Calculated properties

We ran PBE+D3(BJ) on LiSe2O2Cl (Imm2, no. 44) and found that its formation energy from the elements is 0.22 eV per atom.
We ran CHGNet 0.3.0 (machine-learned potential) on tantalum monoboride (Fm-3m, no. 225) (remark: without LO-TO splitting) and found that its highest phonon wavenumber at q = 0 (without LO–TO splitting) is 366 cm-1.
When an isolated sheet of MoW3Se6Te2 (uniaxial ΔL/L0 = -1% along the in-plane direction orthogonal to a shortest lattice vector) is calculated with HSE06@PBE (remark: doubtful), the E_vac − E_CBM is 3.07 eV.
When ordered Hf0.6Zr0.4N (R-3m, no. 166) (-1.5% (0001) biaxial strain, out-of-plane dimension fixed) is calculated with WC, the computed E_gap is 0.00 eV.
We ran DFT (PBEsol) on HgTe (F-43m) and found that its average volume per atom is 34.6 Å3/atom. Experimentally, HgTe (F-43m) has a volume of 33.70 Å³/atom (diffraction).
We ran DFT (PBE) on Ta2WCN2 (Amm2) and found that its longest Ta–X distance (X = first-shell neighbor) is 2.187 Å.
We ran PBE+D3(BJ) on CaHBr (P4/nmm) (+2% biaxial strain in the (001) plane) and found that its strain perpendicular to the (001) plane is -4.334 %.
We ran EAM (force field) on intermetallic Ta3WMo3 (R3m, no. 160) and found that its lowest zone-centre optic mode frequency (negative when imaginary) is 107.7 cm-1.
We ran DFT (PBEsol) on B2NP (R3m, no. 160) and found that its formation energy from the elements is -0.35 eV per atom.
When the lanthanum molybdenum antimonide LaMoSb3 (Pbcm, no. 57) (in the unit cell of LaCrSb3) is calculated with DFT (r2SCAN), the computed E_gap is 0.00 eV.
We ran DFT (PBE) on the niobium cobalt carbide Nb3Co3C (Fd-3m, no. 227) and found that its largest atomic spin magnetic moment is 0.970 μB.
We ran TPSS on sodium ferrite (C2/m, no. 12) (remark: doubtful: so small a gap may close between the k-points) and found that its computed E_gap is 0.05 eV.
We ran DFT (PBE) on NdTiO2S (P4/mmm) and found that its average volume per atom is 15.2 Å3/atom.
When Ta2Pt2SSe7 (Pm, no. 6) (biaxially strained by +2.25% in the (001) plane) is calculated with PBE+D3(BJ), the a-axis length is 6.174 Å, the unit cell dimension b is 3.629 Å, the unit-cell parameter c is 11.29 Å, the density is 8.775 g/cm^3, the avg. NN distance rNN is 2.508 Å and the shortest Pt nearest-neighbour distance is 2.401 Å.
We ran revPBE on Mn2NiAuAs2 (R3m) (on the lattice of Mn2NiAuSb2) and found that its density of states within about 0.2 eV of the Fermi energy is 0.252 states/eV per atom, its spin polarization near the Fermi level is 75.56 % and its largest atomic spin magnetic moment is 4.066 μB.
When SrFe2ZrO6 (P4/mmm) (at 16 GPa) is calculated with DFT-LDA, the density of states within about 0.2 eV of the Fermi energy is 0.570 states/eV per atom, the spin polarization near the Fermi level is -61.71 % and the largest atomic spin magnetic moment is 1.245 μB.
We ran DFT-LDA on Ti3VO8 (Cm) and found that its largest atomic spin magnetic moment is 0.971 μB.
When intermetallic Mg2PtPd (Fm-3m, no. 225) is calculated with DFT (r2SCAN), the density of states within about 0.2 eV of the Fermi energy is 0.353 states/eV per atom and the ⟨vF⟩ is 8.132 10⁵ m/s.
When lutetium orthoaluminate (P63/mmc, no. 194) is calculated with DFT (PBE), the average volume per atom is 11.6 Å3/atom.
We ran LDA+SOC on InGaSbCl (P3m1, no. 156) (under 3 GPa pressure) and found that its density of states within about 0.2 eV of the Fermi energy is 0.353 states/eV per atom.
When HfMoCN (P3m1, no. 156) is calculated with PW91 (remark: doubtful: it includes the strain energy of another functional's geometry), the formation energy from the elements is -0.61 eV per atom.
We ran DFT-LDA on intermetallic PdNi (P-6m2, no. 187) (+2.25% (10-10) biaxial strain, out-of-plane dimension fixed) and found that its density of states within about 0.2 eV of the Fermi energy is 2.060 states/eV per atom, its ⟨vF⟩ is 2.080 10⁵ m/s, its spin polarization near the Fermi level is -79.75 % and its largest atomic spin magnetic moment is 0.810 μB.
When ZrCoP (F-43m) is calculated with DFT (PBEsol) (remark: doubtful), the CBM effective mass is 2.56 m₀.
When an isolated sheet of germanium(II) sulfide is calculated with PBE+SOC (remark: doubtful: it relaxed to a cell whose proportions differ from the given one's by over 8%), the computed direct gap Eg,dir is 1.904 eV.
We ran DFT-LDA on Ni5Li4Ga (P4/m) and found that its computed E_gap is 0.00 eV.
When intermetallic KNaSn7 (P3m1, no. 156) is calculated with DFT (PBEsol) (remark: doubtful: it includes the strain energy of another functional's geometry), the formation energy from the elements is -0.13 eV per atom.
When Y3SiF5 (P-62m, no. 189) is calculated with PET-MAD-S 1.6 (machine-learned potential), the average volume per atom is 17.5 Å3/atom.
We ran PET-OMat-S (machine-learned potential) on MgLuIn3Tl3 (P-4m2) (-0.5% biaxial strain in the (001) plane) and found that its average volume per atom is 26.1 Å3/atom.
We ran PET-OMat-S (machine-learned potential) on Ru2Pd2Si3Ge (Pm, no. 6) and found that its formation energy from the elements is -0.52 eV per atom.
We ran DFT (PBEsol) on titanium mononitride (P63/mmc, no. 194) and found that its a-axis length is 2.906 Å, its unit-cell parameter c is 10.50 Å, its density is 5.352 g/cm^3, its avg. NN distance rNN is 2.119 Å, its shortest N nearest-neighbour distance is 2.107 Å and its longest N–X distance (X = first-shell neighbor) is 2.154 Å. Measurements on TiN (face-centred cubic, Fm-3m) find a density of 5.4 g/cm³ (298 K).
When RuPtGeSi (P4mm, no. 99) is calculated with DFT (PBE), the a-axis length is 2.963 Å, the unit-cell parameter c is 6.645 Å, the density is 11.30 g/cm^3 and the avg. NN distance rNN is 2.572 Å.
We ran WC on Sb2Te3 (R-3m) (+1% biaxial strain in the (0001) plane) and found that its computed E_gap is 0.00 eV. In experiments on unstrained Sb2Te3 (R-3m), the band gap is 0.28 eV.